crystal & symmetry & functional & cell volume per atom [Å^3/atom] & measured \\
\hline
ZnAuTe2 & I-42d & r2SCAN+rVV10 & 28.7 & - \\
triclinic C$_{22}$H$_{30}$NiS$_{4}$ & P$\bar{1}$, no. 2 & r2SCAN+rVV10 & 9.5 & - \\
hexagonal RuMn$_{3}$Ta$_{2}$ & P6$_{3}$/mmc, no. 194 & r2SCAN & 14.3 & - \\
KBa2Ni2F9 & R3m & r2SCAN+U & 14.2 & - \\
Sc4SnC2Se & P-6m2 & r2SCAN & 17.4 & - \\
monoclinic Sn$_{2}$FeO$_{2}$Cl$_{2}$ & C2/m, no. 12 & r2SCAN+U+rVV10 & 19.4 & - \\
orthorhombic ZnY$_{3}$ & Immm, no. 71 & r2SCAN & 27.8 & - \\
monoclinic cobalt tetrachloroaluminate & C2/c, no. 15 & r2SCAN+U+rVV10 & 24.7 & - \\
C19H15NO2 & P-1 & r2SCAN+rVV10 & 9.3 & - \\
Na2NpMoO6 & P21/c & r2SCAN+U & 12.5 & - \\
tetragonal Ni$_{3}$Co$_{5}$ & I$\bar{4}$m2, no. 119 & r2SCAN & 10.7 & - \\
rhombohedral SnSrK$_{2}$Cl$_{6}$ & R3, no. 146 & r2SCAN+rVV10 & 31.8 & - \\
monoclinic In$_{5}$Y$_{3}$S$_{12}$ & P2$_{1}$/m, no. 11 & r2SCAN & 22.6 & - \\
cubic Fe$_{2}$Ta & Fd$\bar{3}$m, no. 227 & r2SCAN & 13.4 & - \\
trigonal LiTlNpI6 & P-31c, no. 163 & r2SCAN+U & 43.6 & - \\
orthorhombic PaBiCl$_{2}$F$_{6}$ & Pmmn, no. 59 & r2SCAN+rVV10 & 18.9 & - \\
triclinic C$_{15}$H$_{6}$BrNO$_{3}$ & P$\bar{1}$, no. 2 & r2SCAN+rVV10 & 11.2 & - \\
cubic Ga$_{6}$MnLa$_{2}$ & Fm$\bar{3}$m, no. 225 & r2SCAN & 20.4 & - \\
LaTa2Ir2 & I4/mmm & r2SCAN & 21.3 & - \\
orthorhombic Ir$_{2}$Rh$_{3}$Y$_{2}$B$_{4}$ & Fmmm, no. 69 & r2SCAN & 13.6 & - \\
Sc8Ge3SbTe4 & R-3m & r2SCAN & 23.9 & - \\
tetragonal PdNiSb & P4/nmm, no. 129 & r2SCAN & 16.3 & - \\
monoclinic Th$_{4}$GeTe$_{4}$ & C2/m, no. 12 & r2SCAN+rVV10 & 33.1 & - \\
hexagonal Ga$_{2}$RuZr$_{6}$ & P$\bar{6}$2m, no. 189 & r2SCAN & 20.3 & - \\
Cu3Au-type Ir$_{3}$Zr & - & r2SCAN & 15.5 & volume = 15.33 Å³/atom (diffraction) \\
triclinic C$_{14}$H$_{12}$O$_{8}$S$_{4}$ & P$\bar{1}$, no. 2 & r2SCAN+rVV10 & 10.9 & volume = 11.43 Å³/atom (100 K, diffraction) \\
orthorhombic AgCaSi$_{2}$ & Cmcm, no. 63 & r2SCAN & 19.6 & - \\
monoclinic K$_{6}$Br$_{5}$F & C2/m, no. 12 & r2SCAN+rVV10 & 31.9 & - \\
spinel cobalt ferrite & - & r2SCAN+U & 10.8 & - \\
monoclinic Sb$_{3}$Se$_{4}$ & C2/m, no. 12 & r2SCAN+rVV10 & 27.6 & - \\
orthorhombic Ir$_{3}$Rh$_{3}$Zr$_{2}$ & Pmmm, no. 47 & r2SCAN & 15.3 & - \\
tetragonal BiNiSr$_{2}$N & P4/mmm, no. 123 & r2SCAN & 23.5 & - \\